Simulation summary

| compound | symmetry | case | functional | result | lab value |
|---|---|---|---|---|---|
| rock-salt ScN | - | - | GGA-PBE | Voigt-Reuss-Hill Poisson ratio ν$_{VRH}$ 0.189; isotropic aggregate V$_{P}$ 9.844 km/s; aggregate shear-wave velocity V$_{S}$ 6.098 km/s; θ$_{D}$^el 888.5 K | Debye temperature 721 K |
| Heusler ScPd2Sn | Fm-3m | - | DFT-LDA | volume 16.6 A^3/atom | volume 17.19 Å³/atom (diffraction) |
| L10 PdCd | - | - | GGA-PBEsol | compression modulus 139 GPa | - |
| PbHCl | P4/nmm | on the lattice of PbFCl | PBE0@PBE | computed bandgap energy 3.11 eV | - |
| LaRuSi$_{3}$ | I4mm | - | PET-MAD-S 1.6 (machine-learned potential) | volume 18.0 A^3/atom | - |
| Pt$_{2}$GeSi | P4/mmm | - | GGA-PBE | volume 15.9 A^3/atom | - |
| L12 PdCu3 | Pm-3m | - | PET-OMAD-S (machine-learned potential) | compression modulus 165 GPa | - |
| MgLi$_{2}$O$_{2}$ | P$\bar{3}$m1 | - | HSE | computed minimum direct band gap 6.971 eV | - |